Calculated properties

[DFT-PBEsol] Tb2O2Se (space group I4/mmm): formation enthalpy = -3.07 eV/atom
[PBEsol+SOC] CoPd (space group Pmma), +3% biaxial strain in the (001) plane: N(E) within ~0.2 eV of E_F = 1.220 states/eV per atom, largest local spin magnetic moment μ_spin = 1.931 μB, max. abs. orbital moment on a single atom = 0.098 μB; vs measured: unstrained CoPd (phase not stated): ordered moment = 1.97 μB (for Co, neutron diffraction)
[r2SCAN-L] CdO (space group No. 225), +2% biaxial strain in the (110) plane: V/N = 13.6 Å³ per atom; vs measured: unstrained CdO (Fm-3m): volume = 12.95 Å³/atom (diffraction)
[DFT (r2SCAN)] SnGeO4 (space group No. 14): crystallographic density D_x = 6.618 g cm⁻³, mean nearest-neighbour distance = 1.915 Å, lattice constant a = 5.464 Å, lattice parameter b = 4.623 Å, unit-cell edge length c = 5.476 Å, ∠(a, c) of the conventional cell = 112.1 degrees
[MACE-MPA-0 (machine-learned potential)] WAl8 (space group I4/mmm): formation enthalpy = -0.01 eV/atom
[rVV10] SnMoSSe3 (space group No. 6): V/N = 24.5 Å³ per atom
[SCC-DFTB+LJ (tight binding)] C10H18 (space group P21/c), at 0.5 GPa: computed E_g (direct) = 11.98 eV
[r2SCAN+D3(BJ)] RbF5 (space group No. 141), on the lattice of KF5: directionally averaged hole effective mass (harmonic mean) = 0.443 m_0
[SCAN+rVV10] SrCoAl2 (space group No. 63): N(E) within ~0.2 eV of E_F = 0.608 states/eV per atom
[optB88-vdW] In3BiTe2 (space group No. 139): N(E) within ~0.2 eV of E_F = 0.430 states/eV per atom
[hybrid DFT (HSE06)] Hf4MoSe8Te2 (space group No. 156): N(E) within ~0.4 eV of E_F = 0.205 states/eV per atom
[DFT-PBEsol] RuGaCl6 (space group No. 148), +1.5% biaxial strain in the (0001) plane: V/N = 20.6 Å³ per atom
[DFT-PBEsol] V2TaIr9 (space group No. 123) (remark: without LO-TO splitting): highest optical phonon frequency at Γ = 273 cm⁻¹
[DFT (r2SCAN)] LiCu2F6 (space group No. 150): crystallographic density D_x = 4.428 g cm⁻³, mean nearest-neighbour distance = 1.874 Å, lattice constant a = 4.972 Å, unit-cell edge length c = 4.345 Å, average nearest-neighbor distance at the 6-coordinate Cu site = 1.952 Å
[hybrid DFT (HSE06)] BaAuF5 (space group No. 2) (remark: doubtful: it includes the strain energy of another functional's geometry): formation enthalpy = -2.36 eV/atom
[DFT (r2SCAN)] MgZn6Se5Te2 (space group R3m), +1.6% biaxial strain in the (0001) plane, other dimensions held: computed E_g (direct) = 0.793 eV
[PET-OMat-S (machine-learned potential)] RuRhNi3Al5 (space group No. 99): G_H = 86.88 GPa, Young's modulus E in the Hill approximation = 222.8 GPa, elastic modulus C11 = 247.1 GPa, elastic modulus C12 = 127.4 GPa, elastic modulus C13 = 132.6 GPa, elastic modulus C33 = 253.6 GPa
[PBEsol+SOC] ZrNb3FeN5 (space group Imm2): magnetic moment per atom = 0.24 μB per atom
[MS2] Zr2AuIn3 (space group R-3m): reflectivity R(λ = 589 nm) = 47.54 %, 589 nm extinction coefficient = 2.560, index of refraction at 193 nm = 1.164, 193 nm extinction coefficient = 2.391
[DFT (r2SCAN)] SrCa3Po4 (space group No. 221), +0.5% biaxial strain in the (110) plane: V/N = 36.7 Å³ per atom
[DFT-PBEsol] HoFe3B2 (space group No. 191) (remark: doubtful: a reported test of magnetic order or of stability may not show what is said of it): magnetic moment per atom = 1.12 μB per atom
[optB86b-vdW] Pd3Ni3GeSi5 (space group No. 99): V/N = 13.3 Å³ per atom
[vdW-DF2] Mo3Co2Cu3 (space group No. 155): N(E) within ~0.2 eV of E_F = 0.984 states/eV per atom
[PET-OMat-S (machine-learned potential)] Y2Pt6Al (space group No. 12), +1.5% biaxial strain in the (001) plane: V/N = 18.5 Å³ per atom
[MACE-MPA-0 (machine-learned potential)] Ba2LuBiO6 (space group P4/mmm), P4/mmm order with 33% unlike pairs: V/N = 16.2 Å³ per atom
[HSEsol] Hf5Mn4Cu (space group No. 123), +2.4% uniaxial strain along [110]: N(E) within ~0.2 eV of E_F = 0.597 states/eV per atom, degree of spin polarisation around E_F = -41.99 %, largest local spin magnetic moment μ_spin = 3.355 μB
[vdW-DF-cx] Ta2RuCo3Ni2 (space group Cmmm) (remark: doubtful: it includes the strain energy of another functional's geometry): formation enthalpy = -0.29 eV/atom
[DFT-PBEsol] Ga5Al3P8 (space group No. 38), -1% uniaxial strain along [001]: V/N = 20.2 Å³ per atom
[rMS-RPBEl] C22H12S2 (space group No. 4), at 2 GPa: computed band gap E_g = 1.48 eV
[DFT (r2SCAN)] Cs3NaNb4O12 (space group Im-3m): formation enthalpy = -2.57 eV/atom
[MS-B86bl] MnPd2Li (space group Fm-3m): formation enthalpy = -0.44 eV/atom
[DFT (LDA)] InBN2 (space group No. 12) (remark: doubtful: it includes the strain energy of another functional's geometry): formation enthalpy = -0.27 eV/atom